Relaxed structures from a DFT study of InSb (F-43m) with N on 6.25% of the Sb sites (9.0×10²⁰ cm⁻³); periodic array of neutral dopants, at the undoped r2SCAN+rVV10 lattice

They can include metastable forms, forms that only their symmetry keeps from distorting, and reference structures, such as a clean host or a free molecule. Many lattices were held, and may come from another functional.

A doped cell (In16Sb15N), relaxed in r2SCAN on the undoped crystal's lattice:
{"group": "I-43m", "cell": {"a": 13.041}, "sites": [["In", "8c", 0.101, 0.101, 0.899], ["In", "24g", 0.1254, 0.3714, 0.6286], ["N", "2a", 0, 0, 0], ["Sb", "6b", 0, 0, 0.5], ["Sb", "24g", 0.0006, 0.2426, 0.7574]]}
